Simulation summary

Au2In2Bi [P3m1]
functional: GGA-PBEsol
cell volume per atom: 25 Å³/atom

HfZrCoNi [No. 38]
functional: r²SCAN
cell volume per atom: 16 Å³/atom

Ir$_2$GaGe [No. 14], 2:2 superlattice
functional: GGA-PBEsol
cell volume per atom: 15 Å³/atom

Ti$_6$AlSn [No. 187], 1:1 superlattice
functional: HSE06
cell volume per atom: 17 Å³/atom

Sc$_4$Hf$_2$TlIn [No. 123], 3:3 superlattice
functional: GGA-PBEsol
cell volume per atom: 22 Å³/atom

Pb$_2$SeS [No. 123], 3:3 superlattice
functional: GGA-PBEsol
cell volume per atom: 27 Å³/atom

HfAuIn [No. 216]
functional: LDA
cell volume per atom: 21 Å³/atom

hcp Au [P63/mmc]
functional: SevenNet-l3i5 (machine-learned potential)
cell volume per atom: 18 Å³/atom
experiment: volume = 17.77 Å³/atom (diffraction)

MoN$_2$ [No. 187]
functional: optB86b-vdW
cell volume per atom: 9 Å³/atom

USbAsO6 [C2/m], 2 + 2 superlattice
functional: rVV10
cell volume per atom: 15 Å³/atom

Bi$_2$TaVO$_8$ [No. 119], 1:1 superlattice
functional: HSE06
cell volume per atom: 15 Å³/atom

CsCl-type NdCd
functional: SevenNet-0 (machine-learned potential)
cell volume per atom: 29 Å³/atom

SrNiSn [No. 12]
functional: r²SCAN
cell volume per atom: 25 Å³/atom

VB [No. 62]
functional: MACE-MPA-0 (machine-learned potential)
cell volume per atom: 9 Å³/atom
experiment: VB (Cmcm): volume = 9.16 Å³/atom (295 K, diffraction)

Ti4Fe2IrRh [P4/mmm], 1 + 1 superlattice
functional: MACE-MPA-0 (machine-learned potential)
cell volume per atom: 14 Å³/atom

ZnSiSbAs [No. 7], 2:2 superlattice
functional: HSE06
cell volume per atom: 24 Å³/atom